Within r2SCAN meta-GGA, substitutional Cd on the Mg site in tetragonal Ga2MgTe4 [#82] (substituted fraction x = 1/5) is found to have a lattice parameter a of 6.218 angstrom, a c of 11.84 angstrom, a mean distance between the dopant and its 4 nearest neighbours of 2.842 angstrom and a lattice volume change on a per-atom basis of 0.052 %.
Substitutional Zr on the Sr site in hexagonal Pt2SrZn3 [#191] (substituted fraction x = 1/6) was studied in r2SCAN meta-GGA, where its lattice parameter a equals 5.483 angstrom, its c equals 4.132 angstrom, its mean distance between the dopant and its 18 nearest neighbours equals 3.266 angstrom and its lattice volume change on a per-atom basis equals -2.204 %.
Substitutional Fe on the Co site (site 1 of 3) in tetragonal Co2NiPt3 [#123] (x_Fe = 25%) was studied in r2SCAN meta-GGA, where its lattice parameter a equals 2.691 angstrom, its c equals 22.14 angstrom, its mean distance between the dopant and its 12 nearest neighbours equals 2.679 angstrom and its lattice volume change on a per-atom basis equals 0.733 %.
La5IrGa2 [Pbam] was studied in r2SCAN meta-GGA, where its lattice parameter a equals 8.122 angstrom, its unit-cell edge length b equals 12.29 angstrom, its c equals 4.782 angstrom, its ρ equals 7.143 g cm⁻³, its nearest-neighbor distance averaged over all atoms equals 2.982 angstrom and its shortest interatomic distance equals 2.762 angstrom.
Within DFT (PBEsol), Ru substituting for Fe (site 3 of 3) in Fe3Co3Ni4 [P3m1] (11.1% Ru) is found to have a lattice parameter a of 2.469 angstrom, a c of 20.24 angstrom, a mean distance between the dopant and its 12 nearest neighbours of 2.490 angstrom and a lattice volume change on a per-atom basis of 0.872 %.
Within r2SCAN meta-GGA, substitutional Sn on the Ga site in hexagonal C2GaNiV4 [#187] (substituted fraction x = 1/4) is found to have a lattice parameter a of 2.899 angstrom, a c of 12.60 angstrom, a mean distance between the dopant and its 12 nearest neighbours of 2.823 angstrom and a lattice volume change on a per-atom basis of 1.583 %.
Within r2SCAN meta-GGA, substitutional Al on the Ta site in cubic tantalum monocarbide (x_Al = 12.5%) is found to have a lattice parameter a of 4.439 angstrom, a mean distance between the dopant and its 6 nearest neighbours of 2.179 angstrom and a lattice volume change on a per-atom basis of -1.566 %.
Within DFT (PBEsol), substitutional Hf on the Zr site (next to 12 Co and 4 Zr) in trigonal Co8InZr3 [#156] (x_Hf = 11.1%) is found to have a lattice parameter a of 4.806 angstrom, a c of 7.888 angstrom, a mean distance between the dopant and its 16 nearest neighbours of 2.851 angstrom and a lattice volume change on a per-atom basis of -0.120 %.
Within r2SCAN meta-GGA, Li substituting for Al in Ti3AlC2 [P63/mmc] (1 in 8) is found to have a lattice parameter a of 3.070 angstrom, a c of 18.73 angstrom, a mean distance between the dopant and its 12 nearest neighbours of 3.012 angstrom and a lattice volume change on a per-atom basis of 0.602 %.
hexagonal aluminum oxide [#194] was studied in HSE06 hybrid DFT, where its lattice parameter a equals 3.005 angstrom, its c equals 11.50 angstrom, its ρ equals 3.764 g cm⁻³, its nearest-neighbor distance averaged over all atoms equals 1.863 angstrom and its average bond length from Al to its 5 closest atoms equals 1.894 angstrom. Experimentally, it has a = 5.63 Å (χ) and a density of 3.35 g/cm³ (χ).
tetragonal AlN2Ti [#122] was studied in r2SCAN meta-GGA, where its lattice parameter a equals 4.517 angstrom and its c equals 8.858 angstrom.
tetragonal Al3RhRu2 [#123] was studied in r2SCAN meta-GGA, where its lattice parameter a equals 2.978 angstrom, its c equals 8.952 angstrom, its ρ equals 8.071 g cm⁻³, its nearest-neighbor distance averaged over all atoms equals 2.569 angstrom and its shortest interatomic distance equals 2.557 angstrom.
triclinic thallium antimony sulfide was studied in HSE06 hybrid DFT, where its lattice parameter a equals 6.293 angstrom, its unit-cell edge length b equals 6.593 angstrom, its c equals 11.87 angstrom, its ρ equals 5.637 g cm⁻³, its nearest-neighbor distance averaged over all atoms equals 2.586 angstrom and its shortest interatomic distance equals 2.403 angstrom. In the lab, it shows a = 6.123, b = 6.293, c = 11.838 Å (on the paper's own axes) and a density of 5.79 g/cm³ (weissbergite).
Within r2SCAN meta-GGA, substitutional Cu on the Ag site (next to 2 Ag and 10 Au) in orthorhombic Ag3Au13 [#38] (substituted fraction x = 1/6) is found to have a lattice parameter a of 8.284 angstrom, a unit-cell edge length b of 8.216 angstrom, a c of 8.156 angstrom, a mean distance between the dopant and its 12 nearest neighbours of 2.859 angstrom and a lattice volume change on a per-atom basis of -0.864 %.
As2SSe2 [C2/m] was studied in r²SCAN+D3(BJ), where its lattice parameter a equals 13.73 angstrom, its unit-cell edge length b equals 3.667 angstrom and its c equals 9.454 angstrom.
Within r2SCAN meta-GGA, substitutional Ga on the Cr site in L12 CrPt3 (substituted fraction x = 1/8) is found to have a lattice parameter a of 3.898 angstrom, a mean distance between the dopant and its 12 nearest neighbours of 2.760 angstrom and a lattice volume change on a per-atom basis of 0.299 %.
Se substituting for S (next to 2 Th) in Cs2ThH2S4 [P-1] (1 in 16) was studied in r2SCAN meta-GGA, where its lattice parameter a equals 4.168 angstrom, its unit-cell edge length b equals 7.692 angstrom, its c equals 9.233 angstrom, its mean distance between the dopant and its 2 nearest neighbours equals 2.898 angstrom and its lattice volume change on a per-atom basis equals 0.910 %.
Within r²SCAN+D3(BJ), substitutional P on the S site (site 3 of 3) in monoclinic S5SeTaW2 [#8] (x_P = 5%) is found to have a lattice parameter a of 5.625 angstrom, a unit-cell edge length b of 9.771 angstrom, a c of 6.383 angstrom, a mean distance between the dopant and its 3 nearest neighbours of 2.422 angstrom and a lattice volume change on a per-atom basis of -0.413 %.
Substitutional Se on the P site in rhombohedral LaP2Y [#166] (x_Se = 7.14%) was studied in r2SCAN meta-GGA, where its lattice parameter a equals 4.157 angstrom, its c equals 20.37 angstrom, its mean distance between the dopant and its 6 nearest neighbours equals 3.017 angstrom and its lattice volume change on a per-atom basis equals 0.098 %.
tetragonal Cu8Ti [#139] was studied in r2SCAN meta-GGA, where its lattice parameter a equals 7.754 angstrom and its c equals 3.605 angstrom.
Within DFT (PBEsol), substitutional Os on the Ir site in tetragonal IrMoO6 [#128] (substituted fraction x = 1/4) is found to have a lattice parameter a of 5.311 angstrom, a c of 7.510 angstrom, a mean distance between the dopant and its 6 nearest neighbours of 1.838 angstrom and a lattice volume change on a per-atom basis of 0.075 %.
Substitutional As on the Te site (site 2 of 5) in rhombohedral ordered Sb2Se0.5Te2.5 [#160] (x_As = 20%) was studied in r²SCAN+D3(BJ), where its lattice parameter a equals 4.152 angstrom, its c equals 59.04 angstrom, its mean distance between the dopant and its 3 nearest neighbours equals 2.763 angstrom and its lattice volume change on a per-atom basis equals -7.091 %.
Substitutional Sb on the Zn site in rhombohedral CrLa2O6Zn [#148] (substituted fraction x = 1/4) was studied in r2SCAN meta-GGA, where its lattice parameter a equals 5.608 angstrom, its c equals 13.42 angstrom, its mean distance between the dopant and its 6 nearest neighbours equals 1.974 angstrom and its lattice volume change on a per-atom basis equals 2.451 %.
Substitutional As on the Si site (5-fold site) in tetragonal CaSi3Zn4 [#123] (x_As = 8.33%) was studied in r2SCAN meta-GGA, where its lattice parameter a equals 4.282 angstrom, its c equals 7.681 angstrom, its mean distance between the dopant and its 5 nearest neighbours equals 2.581 angstrom and its lattice volume change on a per-atom basis equals 1.062 %.
tetragonal Pd4Sb4Zr3 [#121] was studied in HSE06 hybrid DFT, where its lattice parameter a equals 6.319 angstrom, its c equals 12.47 angstrom, its ρ equals 7.911 g cm⁻³, its nearest-neighbor distance averaged over all atoms equals 2.704 angstrom and its average bond length from Zr to its 4 closest atoms equals 2.697 angstrom.
Substitutional Ga on the Sn site (next to 1 Ge, 1 Si and 2 Sn) in triclinic Ge5Si6Sn3 [#1] (substituted fraction x = 1/6) was studied in r2SCAN meta-GGA, where its lattice parameter a equals 3.977 angstrom, its unit-cell edge length b equals 7.020 angstrom, its c equals 12.26 angstrom, its mean distance between the dopant and its 4 nearest neighbours equals 2.526 angstrom and its lattice volume change on a per-atom basis equals -1.776 %.
monoclinic Ir3Ru3V2 [#6] was studied in r2SCAN meta-GGA, where its lattice parameter a equals 5.411 angstrom, its unit-cell edge length b equals 4.280 angstrom and its c equals 5.420 angstrom.
Within r2SCAN meta-GGA, cubic INbSe [#216] is found to have a lattice parameter a of 10.89 angstrom, a ρ of 6.140 g cm⁻³, a nearest-neighbor distance averaged over all atoms of 2.704 angstrom and a shortest interatomic distance of 2.540 angstrom. In experiments on it, a = 10.76 Å (diffraction).
Substitutional Zr on the Ta site (12-fold site) in tetragonal B2Ta3 [#127] (substituted fraction x = 1/24) was studied in r2SCAN meta-GGA, where its lattice parameter a equals 6.197 angstrom, its c equals 3.293 angstrom, its mean distance between the dopant and its 12 nearest neighbours equals 2.742 angstrom and its lattice volume change on a per-atom basis equals 0.673 %.
Within DFT (PBEsol), orthorhombic Cu6GaMn [#38] is found to have a lattice parameter a of 4.212 angstrom, a unit-cell edge length b of 5.115 angstrom and a c of 8.878 angstrom.
Within r2SCAN meta-GGA, substitutional B on the C site (next to 3 Hf and 3 Nb) in rhombohedral C7Hf2Nb2Ti3 [#166] (x_B = 4.76%) is found to have a lattice parameter a of 3.167 angstrom, a c of 54.12 angstrom, a mean distance between the dopant and its 6 nearest neighbours of 2.299 angstrom and a lattice volume change on a per-atom basis of 0.443 %.
Within r2SCAN meta-GGA, monoclinic GeK3Se3 [#12] is found to have a lattice parameter a of 9.079 angstrom, a unit-cell edge length b of 12.92 angstrom and a c of 8.477 angstrom.